First-principles data

We ran DFT-LDA on TiW2MoSi8 (Pmmm, No. 47) and found that its density of states within about 0.4 eV of the Fermi level is 0.253 states/eV per atom.
We ran DFT (PBEsol) on Ti2MoGeSi5 (C2, No. 5) and found that its density of states within about 0.2 eV of the Fermi level is 0.296 states/eV per atom, its shear modulus (Hill average) is 138.4 GPa, its Young's modulus (Hill average) is 326.5 GPa, its Poisson's ratio (Hill average) is 0.179, its longitudinal speed of sound in a polycrystal is 8.103 km/s and its transverse speed of sound in a polycrystal is 5.064 km/s.
Measurements on GaP (F-43m) find a volume of 20.24 Å³/atom (diffraction). When GaP (I4mm, No. 107) is calculated with DFT (r2SCAN), the volume is 18 Å³/atom.
We ran mTASK on HRhO2 (Pmn21, No. 31) and found that its computed band gap is 1.0 eV.
We ran PBEsol+D3(BJ) on PbHg4S4Se (R3m) and found that its formation energy is -0.2 eV/atom.
When Ta2Hf5 (I4/mmm, No. 139) is calculated with hybrid DFT (HSE06) (remark: without LO-TO splitting), the highest zone-center phonon frequency is 170 cm-1.
We ran DFT (r2SCAN) on Hf2V3Pt (R-3m) (+0.75% uniaxial strain along [0001]) and found that its volume is 16 Å³/atom.
We ran HSE12 on MoSi2-type Au2Al (I4/mmm) (+1% biaxial strain in the (001) plane) (remark: without LO-TO splitting) and found that its highest zone-center phonon frequency is 184 cm-1.
When Ru4Ni3PdP4 (P-43m, No. 215) is calculated with DFT (r2SCAN), the volume is 13 Å³/atom.
When La2Y2PSbBi2 (P2/m, No. 10) is calculated with DFT-LDA, the density of states within about 0.2 eV of the Fermi level is 0.164 states/eV per atom.
We ran DFT-LDA on Pb3SnS4 (R-3m, No. 166) (+2.4% equibiaxial strain in (0001)) (remark: without LO-TO splitting) and found that its highest zone-center phonon frequency is 230 cm-1.
When Cd2Y6Ga3Si (I4mm) is calculated with hybrid DFT (HSE06), the volume is 24 Å³/atom.